Calculated properties

| compound | space group | functional | result | experiment |
|---|---|---|---|---|
| KI2O5F | P21 | r2SCAN meta-GGA | electronic part of the relative permittivity (εel) 3.14 | - |
| orthorhombic Na1 Nd1 O6 Ti2 | Cmcm | r2SCAN meta-GGA | electronic part of the relative permittivity (εel) 5.78; lowest optic-mode frequency ω_opt,min -122 cm⁻¹; frequency of the highest optical mode at the Γ point (LO–TO splitting included) 829 cm⁻¹; maximum principal refractive index n_max 2.44; maximum principal-axis Born charge Z* for Ti 7.92 e | - |
| CdSb2Se4 | R-3m | r2SCAN meta-GGA | electronic part of the relative permittivity (εel) 16.91 | - |
| Na2CuP | Cmcm | r2SCAN meta-GGA | electronic part of the relative permittivity (εel) 8.74; lowest optical phonon frequency at Γ 108 cm⁻¹; frequency of the highest optical mode at the Γ point (LO–TO splitting included) 396 cm⁻¹ | - |
| triclinic C2 Ca1 Na2 O6 | P1 | r2SCAN meta-GGA | electronic part of the relative permittivity (εel) 2.41; lowest optic-mode frequency ω_opt,min 64 cm⁻¹; frequency of the highest optical mode at the Γ point (LO–TO splitting included) 1588 cm⁻¹; 1/ε∞ − 1/ε_0 0.287 | - |
| cubic Ni1 P1 Sc1 | F-43m | r2SCAN meta-GGA | electronic part of the relative permittivity (εel) 15.17 | - |
| orthorhombic As2 Pd1 Rb2 | Cmcm | r2SCAN meta-GGA | electronic part of the relative permittivity (εel) 6.90 | - |
| orthorhombic Ge1 I3 K1 | Pnma | r2SCAN meta-GGA | electronic part of the relative permittivity (εel) 5.46 | - |
| Rb3Tl2Cl5 | P4/mmm | r2SCAN meta-GGA | electronic part of the relative permittivity (εel) 3.39 | - |
| trigonal B1 O5 P1 Pb1 | P3_121 | r2SCAN meta-GGA | electronic part of the relative permittivity (εel) 3.44; lowest optical phonon frequency at Γ -33 cm⁻¹; frequency of the highest optical mode at the Γ point (LO–TO splitting included) 1225 cm⁻¹ | - |
| scheelite-type LuVO4 | - | r2SCAN meta-GGA | electronic part of the relative permittivity (εel) 4.84; lowest optical phonon frequency at Γ 114 cm⁻¹; frequency of the highest optical mode at the Γ point (LO–TO splitting included) 915 cm⁻¹ | - |
| tetragonal Cs3 F6 Y1 | I4/mmm | r2SCAN meta-GGA | electronic part of the relative permittivity (εel) 2.12 | - |
| tetragonal Cl2 K1 Tl1 | P4/mmm | r2SCAN meta-GGA | electronic part of the relative permittivity (εel) 3.60 | - |
| In3Sn4P3S4 | R3m | r2SCAN meta-GGA | electronic part of the relative permittivity (εel) 16.62 | - |
| Pb2B2O5 | P-1 | r2SCAN meta-GGA | electronic part of the relative permittivity (εel) 4.04; lowest optical phonon frequency at Γ 33 cm⁻¹; frequency of the highest optical mode at the Γ point (LO–TO splitting included) 1421 cm⁻¹ | - |
| triclinic C2 Cs2 N7 Na3 | P1 | r2SCAN meta-GGA | electronic part of the relative permittivity (εel) 2.67; lowest optic-mode frequency ω_opt,min 37 cm⁻¹; frequency of the highest optical mode at the Γ point (LO–TO splitting included) 2160 cm⁻¹; ν(Na) for oscillation in unison with its own images 196 cm⁻¹ | - |
| trigonal Al1 K1 Mo2 O8 | P-3m1 | r2SCAN meta-GGA | electronic part of the relative permittivity (εel) 2.95; lowest optical phonon frequency at Γ 30 cm⁻¹; frequency of the highest optical mode at the Γ point (LO–TO splitting included) 1016 cm⁻¹; mean polar phonon frequency 172 cm⁻¹ | - |
| orthorhombic K2 Li1 Nb1 O4 | Amm2 | r2SCAN meta-GGA | electronic part of the relative permittivity (εel) 3.53; lowest optical phonon frequency at Γ 140 cm⁻¹; frequency of the highest optical mode at the Γ point (LO–TO splitting included) 925 cm⁻¹; mean polar phonon frequency 214 cm⁻¹ | - |
| orthorhombic ordered In0.5Al0.5Te | Pmn2_1 | r2SCAN meta-GGA | electronic part of the relative permittivity (εel) 11.95 | - |
| monoclinic As3 Lu2 O12 Rb3 | C2 | r2SCAN meta-GGA | electronic part of the relative permittivity (εel) 3.02; lowest optical phonon frequency at Γ 45 cm⁻¹; frequency of the highest optical mode at the Γ point (LO–TO splitting included) 927 cm⁻¹ | - |
| tetragonal Ge1 Te5 Zn1 | I-4 | r2SCAN meta-GGA | electronic part of the relative permittivity (εel) 14.57 | - |
| Bi2GeSe4 | R-3m | r2SCAN meta-GGA | electronic part of the relative permittivity (εel) 19.16 | - |
| Zn2SiO4 | R-3 | r2SCAN meta-GGA | electronic part of the relative permittivity (εel) 2.97; lowest optical phonon frequency at Γ 75 cm⁻¹; frequency of the highest optical mode at the Γ point (LO–TO splitting included) 1005 cm⁻¹ | - |
| triclinic C1 O7 Si1 Y2 | P-1 | r2SCAN meta-GGA | electronic part of the relative permittivity (εel) 3.31; lowest optical phonon frequency at Γ 81 cm⁻¹; frequency of the highest optical mode at the Γ point (LO–TO splitting included) 1548 cm⁻¹ | - |
| rhombohedral Cs1 O2 Tl1 | R-3m | r2SCAN meta-GGA | electronic part of the relative permittivity (εel) 5.11; lowest optical phonon frequency at Γ 52 cm⁻¹; frequency of the highest optical mode at the Γ point (LO–TO splitting included) 412 cm⁻¹; mean polar phonon frequency 172 cm⁻¹ | - |
| cubic Ag1 I1 | Fm-3m | r2SCAN meta-GGA | electronic part of the relative permittivity (εel) 6.61 | Ag1 I1 (zincblende, F-43m): electronic permittivity 4.9 |
| trigonal Ac1 O6 Si1 Ta1 | P312 | r2SCAN meta-GGA | electronic part of the relative permittivity (εel) 3.73; lowest optical phonon frequency at Γ 100 cm⁻¹; frequency of the highest optical mode at the Γ point (LO–TO splitting included) 794 cm⁻¹; mean polar phonon frequency 132 cm⁻¹ | - |
| monoclinic Na1 O8 S2 Sc1 | C2/m | r2SCAN meta-GGA | electronic part of the relative permittivity (εel) 2.66 | - |
| rhombohedral ordered Rb0.5Na0.5MgF3 | R3 | GGA-PBEsol | electronic part of the relative permittivity (εel) 2.11; lowest optical phonon frequency at Γ 57 cm⁻¹; frequency of the highest optical mode at the Γ point (LO–TO splitting included) 541 cm⁻¹; ν(Na) for oscillation in unison with its own images 119 cm⁻¹ | - |
| triclinic Hg1 P2 Pb1 Se6 | P-1 | r2SCAN meta-GGA | electronic part of the relative permittivity (εel) 7.71; lowest optical phonon frequency at Γ 24 cm⁻¹; frequency of the highest optical mode at the Γ point (LO–TO splitting included) 477 cm⁻¹ | - |
| monoclinic Cu1 N2 Ta1 | P2_1/m | GGA-PBEsol | electronic part of the relative permittivity (εel) 13.40; lowest optical phonon frequency at Γ 80 cm⁻¹; frequency of the highest optical mode at the Γ point (LO–TO splitting included) 780 cm⁻¹; mean polar phonon frequency 179 cm⁻¹ | - |
| monoclinic O2 Ti1 | P2/m | r2SCAN meta-GGA | electronic part of the relative permittivity (εel) 6.58; lowest optic-mode frequency ω_opt,min -27 cm⁻¹; frequency of the highest optical mode at the Γ point (LO–TO splitting included) 820 cm⁻¹; maximum principal refractive index n_max 2.74; maximum principal-axis Born charge Z* for Ti 7.52 e | O2 Ti1 (P42/mnm): electronic permittivity 6.34 (average over crystal directions) |